Computed values

Al3GaP3Sb (R3m), As substitutional on P, 16.7% As
functional: B3LYP
theoretical largest eigenvalue gap in the neighborhood of the Fermi level: 1.800 eV
theoretical E_gap (HOMO-LUMO): 1.800 eV

α-Si3N4, Re substitutional on Si (site 1 of 2), 1 in 12
functional: hybrid DFT (HSE06)
theoretical largest eigenvalue gap in the neighborhood of the Fermi level: 1.758 eV
theoretical E_gap (HOMO-LUMO): 1.758 eV
net spin magnetic moment per cell: 1 μB
observed: undoped Si3N4 (P31c): optical gap 5.6 eV (powder, diffuse reflectance edge)

Zn7CdSeTe7 (P1), I substitutional on Te (site 2 of 7), 1 in 14
functional: DFT (PBEsol)
theoretical largest eigenvalue gap in the neighborhood of the Fermi level: 0.941 eV
theoretical E_gap (HOMO-LUMO): 0.000 eV

SrH2O2 (Pnma), Ba substituting for Sr, 1 in 8
functional: hybrid DFT (HSE06)
theoretical largest eigenvalue gap in the neighborhood of the Fermi level: 5.736 eV
theoretical E_gap (HOMO-LUMO): 5.736 eV